Calculated properties

DFT (r2SCAN) run on CaFe2Si2 in I4/mmm, no. 139, neutral missing Fe atom (v_Fe), 25-atom supercell finished: mean density of states in a window of roughly ±0.4 eV centred on E_F = 0.563 states/eV per atom, electron spin polarization in an energy window around E_F = -5.42 %, net spin magnetisation per cell = 18.05 Bohr magnetons, maximum spin magnetic moment on a single atom = 2.272 Bohr magnetons
DFT (r2SCAN) run on Pt3CuAl2 in P4/mmm, no. 123 finished: a-axis length = 2.848 Å, lattice parameter c = 10.36 Å, ρ = 13.89 g/cm3, average nearest-neighbor distance ⟨d_NN⟩ = 2.613 Å, separation of the closest pair of atoms = 2.572 Å
PET-OMat-S (machine-learned potential) run on Cu2CdSiSe3Te in Cm, no. 8, (010) slab, film 4.1 angstroms in thickness finished: surface energy σ = 0.31 J m⁻²
hybrid DFT (HSE06) run on Sc2Ni12P7 in P-6, no. 174, Ta at the Sc position (Ta_Sc) (15-fold site), 1 out of 4 finished: mean density of states in a window of roughly ±0.4 eV centred on E_F = 0.304 states/eV per atom
DFT (PBEsol) run on chromia, (010) surface slab, about 8 Å thick, with vanadium in place of the outermost chromium finished: net magnetization = 0.90 μB/atom
DFT (PBEsol) run on Cs2PoAt6 in Fm-3m, no. 225, (111) slab, film 20.7 angstroms in thickness (remark: doubtful: the cell isn't fully relaxed) finished: ionization potential = 5.29 eV
mBEEF run on HfV2B6 in P6/mmm, (10-10) surface, 9.1 Å film finished: work function = 5.51 eV
DFT (r2SCAN) run on lutetium titanate in C2/m, no. 12, Hf at the Lu position (Hf_Lu), 1 out of 6 finished: a-axis length = 6.540 Å, b = 9.177 Å, lattice parameter c = 5.238 Å, mean distance between the dopant and its 6 nearest neighbours = 2.101 Å, per-atom volume change ΔV/V_0 = -0.935 %
hybrid DFT (HSE06) run on YGa5Al in P4/mmm, no. 123 finished: mean density of states in a window of roughly ±0.4 eV centred on E_F = 0.330 states/eV per atom
DFT (PBEsol) run on cadmium metastannate in P2_1/m, no. 11, In at the Sn position (In_Sn), 1 out of 6 finished: theoretical maximum bandgap in the neighbourhood of the Fermi energy = 0.880 eV, theoretical gap between the highest occupied and lowest unoccupied levels = 0.000 eV; vs expt.: undoped CdSnO3 (Pnma): optical gap = 3.0 eV (at an unstated temperature)
hybrid DFT (HSE06) run on LiAg3Ru2O6 in C2/m, (010) surface, 8.9 Å film finished: theoretical band-gap energy = 0.00 eV; vs expt.: bulk LiAg3Ru2O6 (C2/m): band gap = 0.1 eV (powder, optical conductivity)
DFT (PBEsol) run on Be2Zn2CdSSe4 in Imm2, no. 44 finished: hole eff. mass (directional harmonic avg.) = 0.646 mₑ, mixing energy relative to Be2Cd3SSe4 and Be2Zn3SSe4 in the Imm2 structure = 6.270 meV per atom